Simulation summary

formula; symmetry; case; method; remark; result; expt.
Ag2CaGeF8; Cmmm; neutral Ge antisite on the Ag site (GeAg), 24-atom supercell; DD-RSH-CAM; doubtful; theoretical widest band gap in the vicinity of the Fermi level 4.265 eV; -
MoW3S2Se6; Cm; -; HSE06+D3(BJ); -; "theoretical widest band gap in the vicinity of the Fermi level 1.449 eV; theoretical energy gap between occupied and unoccupied states 1.449 eV"; -
Ruddlesden-Popper strontium orthotitanate; -; substitutional Y on the Sr site (YSr), site fraction 1/10; LDA+U; -; "theoretical widest band gap in the vicinity of the Fermi level 2.456 eV; theoretical energy gap between occupied and unoccupied states 0.000 eV"; undoped Sr2TiO4 (I4/mmm): band gap 3.52 eV (powder, 295 K, diffuse reflectance)
8H-cadmium iodide; P3m1; -; HSE06+D3(BJ); -; "theoretical widest band gap in the vicinity of the Fermi level 3.198 eV; theoretical energy gap between occupied and unoccupied states 3.198 eV"; CdI2 (phase not stated): band gap 3.48 eV
Sn2GeSi3N8; Cm; C substituting for N (site 1 of 6), 1 in 16; PBEsol; -; "theoretical widest band gap in the vicinity of the Fermi level 1.061 eV; theoretical energy gap between occupied and unoccupied states 0.000 eV"; -
Ag2ThRb2Se4; C2/m; -; HSE06; -; "theoretical widest band gap in the vicinity of the Fermi level 1.987 eV; theoretical energy gap between occupied and unoccupied states 1.987 eV"; -
AlGaZn3N4; Cc; neutral Ga vacancy (VGa), 36-atom supercell; HSE06; -; "theoretical widest band gap in the vicinity of the Fermi level 0.716 eV; theoretical energy gap between occupied and unoccupied states 0.678 eV; net magnetic moment of the simulation cell (spin only) 3 μB; largest on-site spin moment 0.566 μB"; -
Sr2PbO4-type cadmium stannate; -; -; LDA; -; "theoretical widest band gap in the vicinity of the Fermi level 0.493 eV; theoretical energy gap between occupied and unoccupied states 0.493 eV"; -
Rb2CoSe2; Ibam; -; HSE06; not the ground state; "theoretical widest band gap in the vicinity of the Fermi level 2.596 eV; theoretical energy gap between occupied and unoccupied states 2.596 eV; largest on-site spin moment 2.614 μB"; -
Cs2PdS2; Cmc21; Pt substituting for Pd, 25% Pt; PBEsol; -; "theoretical widest band gap in the vicinity of the Fermi level 0.917 eV; theoretical energy gap between occupied and unoccupied states 0.917 eV"; -
titanium disulfide; -; substitutional Bi on the S site (BiS) in a sheet, site fraction 1/24; LDA; -; "theoretical widest band gap in the vicinity of the Fermi level 0.584 eV; theoretical energy gap between occupied and unoccupied states 0.000 eV"; -
In2Ga3AlAs6; P2; neutral As vacancy (next to 2 Ga and 2 In), 24-atom cell; HSE06; -; "theoretical widest band gap in the vicinity of the Fermi level 0.876 eV; theoretical energy gap between occupied and unoccupied states 0.000 eV"; -
In5GaTeSe5; P3m1; neutral In vacancy (site 1 of 5), 36-atom cell; HSE06+D3(BJ); -; "theoretical widest band gap in the vicinity of the Fermi level 0.319 eV; theoretical energy gap between occupied and unoccupied states 0.000 eV"; -
Si2N2O; Cmc21; W substituting for Si, 1 in 24; LDA; doubtful; theoretical widest band gap in the vicinity of the Fermi level 2.458 eV; -
TaLa2N3O; Immm; -; AM05; -; "theoretical widest band gap in the vicinity of the Fermi level 0.228 eV; theoretical energy gap between occupied and unoccupied states 0.228 eV"; -
ZnTe; P6422; Hg substituting for Zn, 8.33% Hg; r2SCAN; -; "theoretical widest band gap in the vicinity of the Fermi level 0.738 eV; theoretical energy gap between occupied and unoccupied states 0.738 eV"; undoped ZnTe (zinc blende, F-43m): band gap 2.25 eV